First-principles data

Mg4CdS5 (I-4m2) by r2SCAN (remark: without LO-TO splitting) => ω<sub>max</sub>(Γ) 409 cm-1
monoclinic FeAsO<sub>4</sub> by r2SCAN+U (remark: without LO-TO splitting) => ω<sub>max</sub>(Γ) 956 cm-1
Ca2SnO4 (Pbam) by r2SCAN (remark: without LO-TO splitting) => ω<sub>max</sub>(Γ) 623 cm-1
hexagonal Dy(OH)<sub>3</sub> by r2SCANh (remark: without LO-TO splitting) => ω<sub>max</sub>(Γ) 3852 cm-1 [experiment: highest zone-centre phonon 3600 cm⁻¹ (powder, Raman)]
Cd<sub>3</sub>BeSe<sub>4</sub> (I-42m) by r2SCAN (remark: without LO-TO splitting) => ω<sub>max</sub>(Γ) 442 cm-1
Pb<sub>3</sub>SnTe<sub>4</sub> (P4/mmm) by r2SCAN+rVV10 (remark: without LO-TO splitting) => ω<sub>max</sub>(Γ) 110 cm-1 [experiment: Sn0.25Pb0.75Te (alloy, Fm-3m): highest zone-centre phonon 35.7 cm⁻¹ (film, 300 K, infrared reflectivity)]
Mg<sub>3</sub>Si<sub>9</sub>B<sub>36</sub>C (R3m) by r2SCAN (remark: without LO-TO splitting) => ω<sub>max</sub>(Γ) 1092 cm-1
perovskite BaSnO<sub>3</sub> by r2SCANh (remark: without LO-TO splitting) => ω<sub>max</sub>(Γ) 628 cm-1 [experiment: highest zone-centre phonon 723 cm⁻¹ (cubic perovskite, single crystal, LO3 mode, flux-grown, far-IR spectroscopy)]
LaGeBO5 (P31) by r2SCAN (remark: without LO-TO splitting) => ω<sub>max</sub>(Γ) 1100 cm-1
forsterite (Mg2SiO4) (Pnma) by HSE06 (remark: without LO-TO splitting) => ω<sub>max</sub>(Γ) 990 cm-1 [experiment: highest zone-centre phonon 987 cm⁻¹ (single crystal, infrared reflectivity)]
gamma-Bi<sub>2</sub>WO<sub>6</sub> by PBEsol (remark: without LO-TO splitting) => ω<sub>max</sub>(Γ) 963 cm-1 [experiment: highest zone-centre phonon 816 cm⁻¹ (orthorhombic Aurivillius, powder, 300 K, Raman)]
Mn<sub>3</sub>WO<sub>6</sub> (R-3) by r2SCAN+U (remark: without LO-TO splitting) => ω<sub>max</sub>(Γ) 806 cm-1